We ran B3PW91 on tetragonal ordered InP₀.₅As₀.₅ (P-4m2) (-2% biaxial strain parallel to (100)) and found that its calculated smallest direct gap is 1.277 eV.
When trigonal tin nitride (P31c) is calculated with PBE+D3(BJ) (remark: doubtful), the hole mass (harmonic mean over directions) is 1.524 m_e.
When K2PdF6 (Fm-3m) is calculated with LDA (VWN) (remark: doubtful), the hole mass (harmonic mean over directions) is 4.668 m_e.
We ran PW91 on trigonal ordered ScIn₀.₅Ga₀.₅O₃ (P-3m1) (-1.6% biaxial strain parallel to (0001)) and found that its mean electron effective mass is 0.30 electron masses.
We ran GGA-PBEsol on cubic ordered W₀.₅Mo₀.₅O₃ (Fm-3m) (+2% biaxial strain parallel to (001)) and found that its density is 5.510 g/cm³, its mean distance to the nearest neighbour is 1.887 Å, its shortest distance from O to its first shell of neighbours is 1.845 Å, its longest distance from O to its first shell of neighbours is 1.956 Å and its strain normal to the (001) plane is -0.252 %.
We ran LDA on AuAlSe2 (Pmn21) (+1.2% uniaxial strain along [100]) and found that its calculated smallest direct gap is 0.401 eV.
We ran GGA-PBEsol on monoclinic ZrTi₂O₆ (C2) (-0.75% biaxial strain parallel to (100)) (remark: doubtful) and found that its hole mass (harmonic mean over directions) is 1.984 m_e.
We ran r²SCAN+D3(BJ) on brucite-type H₂CdO₂ (+1% biaxial strain parallel to (0001)) and found that its volume is 10 Å³ per atom. In the lab, unstrained H2CdO2 (Cm) shows a volume of 9.85 Å³/atom (diffraction).
When rhombohedral ordered Hf₀.₈Ti₀.₂N (R-3m) is calculated with SevenNet-l3i5 (machine-learned potential), the lowest optical phonon at the zone centre (negative if imaginary) is 69.20 cm⁻¹.
We ran GGA-PBE on rhombohedral Mn₃SnC (R-3m) and found that its formation energy is -0.1 eV per atom.
When a sheet of BiSbSe3 is calculated with GGA-PBE (remark: doubtful), the electron affinity is 5.0 eV.
We ran GGA-PBEsol on a 2D sheet of germanium telluride (under an in-plane biaxial strain of +1%) and found that its energy relative to the unstrained cell is 1.517 meV/atom and its mean in-plane stress, positive in tension is 0.638 N/m.
When MgZn4O5 (Cm) (+1% biaxial strain in the (100) plane) is calculated with GGA-PBE, the volume is 12 Å³ per atom.
We ran LDA on tetragonal Zr₂SbN₂ (I4/mmm) (pressurized to 2 GPa) and found that its volume is 17 Å³ per atom.
We ran SCAN on trigonal SrMg₂Sb₂ (P-3m1) and found that its calculated smallest direct gap is 1.962 eV.
We ran AM05 on hexagonal ThIrPb (P-62m) and found that its density of states within about 0.2 eV of the Fermi level is 0.283 states/eV per atom.
When tetragonal Pb₂BiTaO₆ (P4/mmm) is calculated with GGA-PBE, the lattice constant a is 4.274 Å, the lattice constant c is 8.579 Å, the density is 9.540 g/cm³, the mean distance to the nearest neighbour is 2.246 Å, the shortest distance from Bi to its first shell of neighbours is 2.137 Å and the longest distance from Bi to its first shell of neighbours is 2.352 Å.
When cubic MnGa₄ (Im-3m) (ε_[110] = -3%, uniaxial) is calculated with GGA-PBE, the volume is 17 Å³ per atom.
We ran GGA-PBE on monoclinic Sr₂Cr₅C₄ (C2/m) and found that its formation energy is 0.2 eV per atom.
When AuSbS2 (P3m1) is calculated with PBEsol+D3(BJ), the calculated band gap is 0.0 eV.
When Mn2Ir3Au3 (P-4m2) is calculated with r²SCAN, the density of states within about 0.2 eV of the Fermi level is 0.723 states/eV per atom, the spin polarisation near the Fermi level is 36.58 % and the largest spin moment on one atom is 3.982 μB.
We ran r²SCAN on CaMnSi (P4/nmm) and found that its net magnetic moment is 0.8 μB per atom.
We ran GGA-PBE on orthorhombic Ag₅CuGaSn (Pmm2) (ε_[100] = +1.5%, uniaxial) and found that its volume is 18 Å³ per atom.
We ran GGA-PBE on ζ′-Ag₂Ga (pressurized to 6 GPa) (remark: doubtful) and found that its density of states at the Fermi level is 0.320 states/eV per atom.